DFT-PBEsol predicts that TaRh3 (space group I4/mmm) has a formation energy per atom of -0.56 eV per atom.

DFT-HSE06 gives MgMnRh₂ intermetallic (space group R3̄m) a formation energy per atom of -0.60 eV per atom.

EAM (force field) gives NiCuAl₄ intermetallic (space group P3m1) (remark: doubtful: it relaxed to a cell whose proportions differ from the given one's by over 8%) a volume of 15.0 Å³/atom.

DFT-PBEsol predicts that WSO6 (space group Cmmm) has a volume of 11.9 Å³/atom.

DFT-r2SCAN gives Rb₃KCa₂Pb₂ intermetallic (space group Pm) (+1.5% biaxial strain in the (100) plane) a volume of 53.0 Å³/atom.

DFT-HSE06 predicts that Ir₃RuO₈ (iridium ruthenium oxide) (space group Immm) has a formation energy per atom of -0.82 eV per atom.

DFT-HSE06 gives Zr₄NbC₄ (zirconium niobium carbide) (space group I4/m) a volume of 13.9 Å³/atom.

GFN1-xTB (tight binding) gives GeSi₁₁ (space group P31m) a volume of 22.2 Å³/atom.

MACE-MPA-0 (machine-learned potential) predicts that Mg2Ni2Si3 (space group C2/m) has a bulk modulus K of 106 GPa.

DFT-PBEsol predicts that scheelite-type lead tungsten oxide (+0.5% uniaxial strain along [001]) has a hole effective mass (harmonic mean over directions) of 1.409 m_0, a strain-induced change in total energy of 0.034 meV atom⁻¹ and an applied uniaxial stress (σ > 0 for tension) of 0.324 GPa.

DFT-r2SCAN predicts that ZrGeO₄ (zirconium orthogermanate) (space group I4₁/amd) has a Voigt–Reuss–Hill shear modulus of 90.42 GPa, a VRH Young's modulus of 237.5 GPa, a c11 of 372.6 GPa, a c12 of 82.61 GPa and a c13 of 145.4 GPa.

As measured, Se (P3121) has a smallest direct gap of 1.95 eV (at an unstated temperature). DFT (LDA) gives trigonal Se (space group P3121) (remark: doubtful: it relaxed to a cell whose proportions differ from the given one's by over 8%) a calculated smallest direct gap of 0.240 eV.

PBEsol+DMFT gives Fe₂Pt₂PdNi₂ intermetallic (space group C2/m) (+1% uniaxial strain along [001]) a maximum long-time d-shell magnetic moment in the paramagnetic phase of 2.572 μ_B and a maximum instantaneous local moment of a d shell of 2.805 μ_B.

WC gives Cu₄CoSn₂S₇ (copper cobalt tin sulfide) (space group C2) (remark: not the ground state) a largest local magnetic moment (spin contribution) of 2.156 μ_B.

GFN1-xTB (tight binding) gives Zr2SSe3 (space group Pmm2) (remark: doubtful: it relaxed to a cell whose proportions differ from the given one's by over 8%; without LO-TO splitting) a top zone-centre optical mode of 337 cm⁻¹.

As measured, unstrained TaCo2Al (Fm-3m) has an ordered moment of 0.75 μB (for Co). OFR2 predicts that TaCo₂Al intermetallic (space group Fm3̄m) (-2% biaxial strain in the (110) plane) has a density of electronic states g(E) within roughly 0.2 eV on either side of the Fermi level of 0.228 states/eV per atom, an average Fermi velocity of 4.312 10⁵ m/s, a spin polarisation in the vicinity of the Fermi level of 99.62 %, a largest local magnetic moment (spin contribution) of 1.034 μ_B, a strain-induced change in total energy of 15.54 meV atom⁻¹ and an average of the two in-plane principal stresses (tension taken as positive) of -9.566 GPa.

DFT-HSE06 predicts that Cu2SiS4 (space group I-42m) has a density of electronic states g(E) within roughly 0.2 eV on either side of the Fermi level of 0.615 states/eV per atom.

DFT-r2SCAN predicts that Cs₂NaVI₆ (cesium sodium vanadium iodide) (space group P3̄m1) (+4.5% shear strain between [1-100] and [0001]) has a largest local magnetic moment (spin contribution) of 2.049 μ_B, a strain-induced change in total energy of 0.310 meV atom⁻¹ and a τ of 0.056 GPa.

HSE06+D3 predicts that SNF₃ (space group Pnma) (at 4 GPa) has a cell parameter a of 6.756 angstrom, a length of lattice vector b of 5.701 angstrom, a ρ_calc of 2.754 g/cm³, a ⟨d_NN⟩ of 1.479 angstrom, a d_min(N–first shell) of 1.398 angstrom and a distance from nitrogen to the furthest atom in its first coordination sphere of 1.398 angstrom.

HSE12 predicts that GaAl₂As₃ (gallium aluminum arsenide) (space group P3m1) has a calculated smallest direct gap of 2.356 eV.

r2SCAN+rVV10 gives SnGeSe₂ (space group Pmn2₁) a cell parameter a of 3.964 angstrom, a length of lattice vector b of 11.23 angstrom, a lattice parameter c of 4.574 angstrom, a ρ_calc of 5.698 g/cm³, a ⟨d_NN⟩ of 2.652 angstrom and a d_min(Sn–first shell) of 2.750 angstrom.

DFT-r2SCAN gives La₂P (lanthanum phosphide) (space group I4/mmm) (-2.25% biaxial strain in the (001) plane) a calculated band-gap energy of 0.00 eV.

PBE0 predicts that Hg₅ZnSe₃Te₃ (space group P3m1) has a calculated smallest direct gap of 0.451 eV.

DFT-HSE06 gives Ba₂CoPtN (barium cobalt platinum nitride) (space group P4/mmm) (at 4 GPa) a calculated band-gap energy of 0.00 eV.

DFT-r2SCAN gives Zr₅Te₄ (zirconium telluride) (space group I4/m) (+0.8% biaxial strain in the (001) plane) an out-of-plane strain ε_⊥ for the (001) orientation of -0.633 %.

DFT-PBEsol predicts that MgMn₂SeTe₂ (space group Immm) (remark: not the ground state) has a ρ_calc of 5.861 g/cm³, a ⟨d_NN⟩ of 2.733 angstrom, a cell parameter a of 3.980 angstrom, a length of lattice vector b of 5.577 angstrom, a lattice parameter c of 11.96 angstrom and a mean Mn-site bond distance (CN = 6) of 2.790 angstrom.

DFT-r2SCAN gives Mo2Ag3Co3 (space group Amm2) (on the lattice of Mo2Ru3Co3) a density of electronic states g(E) within roughly 0.2 eV on either side of the Fermi level of 1.012 states/eV per atom.

DFT (LDA) gives Li6WO6 (space group R-3) (on the lattice of Li6UO6) an orientationally averaged electronic relative permittivity ε_r,∞ of 3.219, a mean long-wavelength refractive index of 1.794 and a refractive index difference n_e − n_o of -0.057.

DFT-PBEsol predicts that InAlBi₂ intermetallic (space group Fdd2) has a calculated band-gap energy of 0.00 eV.

optB88-vdW gives Zr4RhPdP2 (space group Pm) (remark: doubtful: it includes the strain energy of another functional's geometry) a formation energy per atom of -1.02 eV per atom.

In experiments on unstrained Zn2V2O7 (C2/m), the volume is 12.71 Å³/atom (diffraction). DFT-PBEsol gives thortveitite-type zinc pyrovanadate (-1.5% biaxial strain in the (001) plane) (remark: doubtful: it relaxed to a cell whose proportions differ from the given one's by over 8%) a volume of 11.9 Å³/atom.

DFT-PBEsol gives SrCaRu2O6 (space group P4/mmm) (on the lattice of SrCaSn2O6) a density of electronic states g(E) within roughly 0.2 eV on either side of the Fermi level of 0.466 states/eV per atom, a spin polarisation in the vicinity of the Fermi level of 0.30 % and a largest local magnetic moment (spin contribution) of 1.426 μ_B.